At the LDA+U level, MnZrO3 in R3c shows a net magnetic moment μ of 0.00 μB per atom.

At the r2SCAN meta-GGA level, Cd3Zn2STe4 in Cm (at 3 GPa) shows a theoretical band gap of 1.38 eV.

According to DFT (PBEsol), NbSn in I4/mmm (uniaxially strained by +0.8% along [001]) has an electronic density of states near the Fermi level (within about 0.2 eV) of 0.764 states/eV per atom, an avg. Fermi velocity vF of 3.626 10⁵ m/s, a total energy per atom referenced to zero strain of 0.684 meV atom⁻¹ and a σ_uniaxial (tensile > 0) of 1.376 GPa.

At the MACE-MPA-0 (machine-learned potential) level, Hf4MoGa in P4/mcc shows a Voigt–Reuss–Hill shear modulus of 36.83 GPa, a Young's modulus E in the Hill approximation of 101.4 GPa, an elastic stiffness coefficient c11 of 164.4 GPa, an elastic stiffness coefficient c12 of 122.2 GPa, an elastic stiffness coefficient c13 of 119.0 GPa and an elastic stiffness coefficient c33 of 182.8 GPa.

As measured, Ba2ZnWO6 (Fm-3m) has a volume of 13.37 Å³/atom (diffraction). According to HSE06 hybrid DFT, Ba2ZnWO6 in R-3m has a mean atomic volume of 14.0 Å³/atom.

According to PET-MAD-S 1.6 (machine-learned potential), Sc4AsSb2Bi in P2/m has a mean atomic volume of 24.6 Å³/atom.

According to r2SCAN meta-GGA, Fe2CoPt2Ni3 in Pmmm has a net magnetic moment μ of 1.40 μB per atom.

At the r2SCAN meta-GGA level, Hf2N2Se in P63/mmc (+0.8% isotropic strain within the (0001) plane) shows a conduction-band effective mass of 0.43 mₑ.

At the r2SCAN meta-GGA level, Pt3Au7 in Amm2 shows an E_form of 0.04 eV per atom.

At the PET-OMAD-S (machine-learned potential) level, PtS in P42/m (+2% isotropic strain within the (100) plane) shows a total energy per atom referenced to zero strain of 8.420 meV atom⁻¹ and an average in-plane normal stress (+ tensile, − compressive) of 3.887 GPa.

At the DFT (PBEsol) level, LaMn2GeSi in I4mm shows a unit-cell parameter a of 3.982 Å, a lattice constant c of 10.68 Å, a density ρ of 6.850 g cm⁻³, a mean nearest-neighbour distance of 2.516 Å, a minimum first-shell coordination distance d_min of Ge of 2.416 Å and a d_max from Ge to its first coordination shell of 2.416 Å.

According to PBEsol+DMFT, NiInSn in F-43m has a theoretical band gap of 0.00 eV.

At the r2SCAN meta-GGA level, RbSbV2O6 in I-42m shows a density ρ of 5.902 g cm⁻³, a mean nearest-neighbour distance of 2.058 Å, a unit-cell parameter a of 5.421 Å, a lattice constant c of 7.756 Å and an average nearest-neighbor distance at the 12-coordinate Sb site of 2.723 Å.

At the DFT (PBEsol) level, La2BiAs in P4/mmm shows a B0 of 61 GPa.

At the r2SCAN meta-GGA level, Cu3AgAl4O8 in R-3m shows a theoretical band gap of 2.04 eV.

According to SOGGA11, C8H14O4 in P1 (at 1 GPa) (remark: doubtful) has a harmonic mean of the directional hole effective masses of 5.448 mₑ.